an optimally tuned hybrid with spin-orbit coupling predicts that K<sub>2</sub>SeS<sub>2</sub> (Cmc2<sub>1</sub>) has a calculated bandgap energy of 2.81 eV. HSE06 predicts that Ca<sub>2</sub>AlVO<sub>6</sub> (C2/m) has a calculated bandgap energy of 2.80 eV. GW (G₀W₀@r2SCAN) gives Th(CN<sub>2</sub>)<sub>2</sub> (I4/mcm) (start: r²SCAN) a calculated bandgap energy of 3.57 eV. HSE06+D3 predicts that zinc phosphorus triselenide (C2/m) has a calculated bandgap energy of 2.30 eV. DD-r2SCANH with spin-orbit coupling gives Tl<sub>2</sub>Si<sub>2</sub>O<sub>7</sub> (C2/m) a calculated bandgap energy of 3.74 eV. HSE06 predicts that Ba<sub>3</sub>In<sub>2</sub>WO<sub>9</sub> (P-3m1) has a calculated bandgap energy of 4.00 eV. r2SCAN gives CrB-type HfNi a calculated bandgap energy of 0.00 eV. HSE06 gives RbVTeO<sub>6</sub> (Ima2) a calculated bandgap energy of 3.46 eV. r2SCAN+rVV10 predicts that ThGeSe (I4/mmm) has a calculated bandgap energy of 0.00 eV. r2SCAN+rVV10 predicts that MgTeO4 (Cmmm) has a calculated bandgap energy of 1.65 eV. HSE06 predicts that NbPSe (Immm) has a calculated bandgap energy of 0.00 eV. HSE06 predicts that Tl<sub>4</sub>OF<sub>2</sub> (C2/m) has a calculated bandgap energy of 1.58 eV. HSE06 gives Li<sub>2</sub>BeC (P3m1) a calculated bandgap energy of 0.17 eV. r2SCAN predicts that NaN (Immm) has a calculated bandgap energy of 0.98 eV. HSE06+D3 predicts that CdSb<sub>2</sub>Po<sub>2</sub>Br<sub>4</sub> (P3m1) has a calculated bandgap energy of 0.92 eV. HSE06 predicts that MgAl<sub>2</sub>Se<sub>4</sub> (R-3m) has a calculated bandgap energy of 2.05 eV. In the lab, LaAgSiS4 (Ama2) shows a band gap of 2.62 eV (powder, diffuse reflectance). HSE06 gives LaAgSiS<sub>4</sub> (Ama2) a calculated bandgap energy of 2.64 eV. HSE06 predicts that K<sub>2</sub>MgRuH<sub>6</sub> (Fm-3m) has a calculated bandgap energy of 2.15 eV. In experiments on GeSe (P63mc), the optical gap is 0.5 eV (nanostructure, doped, 295 K, synchrotron FTIR absorbance). HSE06 gives γ-GeSe (P63mc) a calculated bandgap energy of 0.18 eV. HSE06 gives lithium calcium orthosilicate (I-42m) a calculated bandgap energy of 7.22 eV. PBE predicts that TiFeSb (F-43m) has a calculated bandgap energy of 0.00 eV. PBEsol gives MgAl6Te2 (P-4m2) a calculated bandgap energy of 0.00 eV. HSE06 predicts that RbTl3Br4 (Pm-3m) has a calculated bandgap energy of 2.79 eV. r2SCAN predicts that LuAg2 (I4/mmm) has a calculated bandgap energy of 0.00 eV. r2SCAN predicts that Y<sub>2</sub>GeSi<sub>2</sub> (Immm) has a calculated bandgap energy of 0.00 eV. r2SCAN predicts that Zn<sub>8</sub>Al (R-3m) has a calculated bandgap energy of 0.00 eV. r2SCAN+rVV10 predicts that ordered CsBaAs<sub>0.5</sub>P<sub>0.5</sub> (P4mm) has a calculated bandgap energy of 1.36 eV. r2SCAN gives Ti3AlO (Pm-3m) (no spin) a calculated bandgap energy of 0.00 eV. When SrNb2O6 (P21/c) is measured, the band gap is 4.18 eV (powder, UV-vis diffuse reflectance absorption edge). G0W0 with spin-orbit coupling predicts that strontium metaniobate (Pmc2<sub>1</sub>) has a calculated bandgap energy of 3.64 eV. HSE06 gives InSnSeBr (P4/nmm) a calculated bandgap energy of 1.14 eV. r2SCAN+rVV10 predicts that ordered Na<sub>0.5</sub>Li<sub>0.5</sub>Bi (Fm-3m) has a calculated bandgap energy of 0.00 eV. HSE06 predicts that zirconium nitride iodide (P2<sub>1</sub>/c) has a calculated bandgap energy of 2.50 eV.